Simulation summary

rutile-type ZrO2 (P42/mnm); PBEsol; formation energy: -3.48 eV/atom; vs experiment: ZrO2 (P21/c): formation enthalpy -1101 kJ/mol, or -3.802 eV per atom (at 298.15 K)
Bi2GaAlSb4 (I-42m); r2SCAN; formation energy: 0.10 eV/atom
ZrScAg3Hg3 (Pm); MACE-MPA-0 (machine-learned potential); formation energy: -0.14 eV/atom
GaInO3 (Cm); PBE (remark: doubtful: it includes the strain energy of another functional's geometry); formation energy: -1.57 eV/atom
BaSrTi$_{2}$O$_{6}$ (barium strontium titanium oxide) (Imm2); PW91 (remark: doubtful: it includes the strain energy of another functional's geometry); formation energy: -3.23 eV/atom
WMoSe$_{2}$Te$_{2}$ (Pm); PBE+D3(BJ); formation energy: -0.32 eV/atom
K$_{2}$Na$_{2}$H$_{4}$Se$_{3}$S (Cm); PBEsol (remark: doubtful: it includes the strain energy of another functional's geometry); formation energy: -0.64 eV/atom
Hf$_{2}$Sn$_{2}$S$_{3}$Te$_{5}$ (Pm); r2SCAN+D3(BJ); formation energy: -0.74 eV/atom
SrCa$_{2}$PbO (strontium calcium lead oxide) (P4/mmm); MACE-MPA-0 (machine-learned potential); formation energy: -1.57 eV/atom
Ru$_{2}$Co$_{3}$Rh intermetallic (P3m1); PET-OMat-S (machine-learned potential); formation energy: 0.16 eV/atom
W$_{3}$MoS$_{5}$Te$_{3}$ (Pm); rev-vdW-DF2; formation energy: -0.63 eV/atom
InAlS$_{3}$ (indium aluminum sulfide) (P6$_{3}$/mmc); LDA; formation energy: -0.87 eV/atom
Sn$_{3}$N$_{4}$ (tin nitride) (I$\bar{4}$3d); r2SCAN; formation energy: 0.23 eV/atom
HfZr2N3 (P-3m1); r2SCAN (remark: doubtful: it includes the strain energy of another functional's geometry); formation energy: -1.99 eV/atom
LaIn6 (P4/nbm); PET-OMat-S (machine-learned potential); formation energy: -0.25 eV/atom
L12-ordered Au$_{3}$Ag; r2SCAN; formation energy: -0.06 eV/atom
MgCd$_{2}$ZnS$_{2}$O$_{2}$ (Amm2); PBE; formation energy: -1.17 eV/atom
alpha-cristobalite-like CO$_{2}$; PBE; formation energy: -0.83 eV/atom
Ru$_{2}$Al$_{3}$ intermetallic (I4/mmm); PBE (remark: doubtful: it includes the strain energy of another functional's geometry); formation energy: -0.67 eV/atom
In4B4N4AsP3 (P3m1); PBEsol; formation energy: -0.17 eV/atom
MgCd4ZnSeS5 (Pm); BLYP (remark: doubtful: it includes the strain energy of another functional's geometry); formation energy: -0.90 eV/atom
Ca$_{2}$Sn intermetallic (P6$_{3}$/mmc); r2SCAN; formation energy: -0.75 eV/atom
Si$_{3}$C (R3m); WC (remark: doubtful: it includes the strain energy of another functional's geometry); formation energy: 0.27 eV/atom
Sr5Ca3 (I4/mmm); PBE; formation energy: 0.02 eV/atom